{"compound": "LiAl(N3)N", "space_group": "Pmn21", "method": "r²SCAN+rVV10", "magnetic moment per atom [Bohr magnetons per atom]": 0.00}
{"compound": "CuHg2AlTe4", "space_group": "I-42m", "system": "temperature: 600, bands: hse06, carriers: holes, doping: 19", "method": "perturbation theory (r²SCAN)", "AMSET input high-frequency relative permittivity": 11.5}
{"compound": "NaCl-type CrTe", "method": "GGA-PBEsol", "minimum eigenvalue of the electron-phonon resistivity tensor ρ_e-ph at room temperature [μΩ cm]": 18.08, "average current spin polarisation with electron–phonon scattering alone [%]": 28, "unsigned mean current spin polarisation with phonon scattering alone [%]": 28, "maximum current spin polarization in any direction (electron–phonon scattering only) [%]": 28}
{"compound": "alpha-NF3", "space_group": "Pnma", "system": "(201) surface", "method": "r²SCAN+rVV10", "surface energy γ [J m⁻²]": 0.09}
{"compound": "Mg3VS4", "space_group": "Pm-3m", "method": "HSE06+D3", "largest atom-resolved magnetic moment [μB]": 2.47, "magnetisation μ_0M [T]": 0.00, "energy by which FM order is favored over the best competing order [meV per magnetic atom]": -89}
{"compound": "Cr12Ni8Tl3Cs5O48", "space_group": "R3", "system": "temperature: 300", "method": "r²SCAN+U", "four-phonon contribution to the total scattering rate of heat-carrying phonons at room temperature (BTE, r2SCAN+U) [%]": 23.8, "phonon mean free path at 50% cumulative lattice thermal conductivity at room temperature (BTE, r2SCAN+U) [nm]": 27.5}
{"compound": "Pt5BaSi", "space_group": "P4/mmm", "method": "GGA-PBEsol", "density ρ [g/cc]": 15.51, "energy relative to the most stable decomposition products [meV atom⁻¹]": 314, "total density of states (TDOS) at E_F [per eV per atom]": 0.48}
{"compound": "AlSbO4", "space_group": "Cmm2", "method": "r2SCAN meta-GGA", "average volume per atom [A^3/atom]": 10.2}
{"compound": "(31-2)-oriented NbZr2LuO8 surface", "space_group": "C2", "method": "r2SCAN meta-GGA", "surface energy γ [J m⁻²]": 1.33}
{"compound": "(02-21)-oriented SnInSiAs surface", "space_group": "R3m", "method": "r²SCAN+rVV10", "remark": "may be polar", "surface energy γ [J m⁻²]": 1.01}
{"compound": "BiCa5LiS2F10", "space_group": "I4mm", "method": "r²SCAN+rVV10", "average volume per atom [A^3/atom]": 14.9}
{"compound": "Nb3ScO6", "space_group": "R-3", "method": "r²SCANh", "computed E_g [eV]": 1.14}
{"compound": "KTlBaZn2Si2Te8", "space_group": "P222", "method": "HSE06 hybrid DFT", "computed E_g [eV]": 1.71}
{"compound": "PdBaF4", "space_group": "P42/mmc", "system": "element: F", "method": "an NMR calculation (GIPAW in r²SCAN-L, calibrated on measured shifts)", "mean ¹⁹F NMR shift [ppm]": -327}
{"compound": "NaInO2", "space_group": "R-3m", "observed": "band gap = 3.9 eV (rhombohedral delafossite, powder, diffuse reflectance spectroscopy)", "method": "HSE06 hybrid DFT", "computed E_g [eV]": 3.65}
{"compound": "HfRaO3", "space_group": "Pm-3m", "method": "HSE06 hybrid DFT", "computed minimum direct energy gap [eV]": 5.25, "computed E_g (with SOC) [eV]": 5.02, "density ρ [g/cc]": 10.05, "energy relative to the most stable decomposition products [meV atom⁻¹]": -52}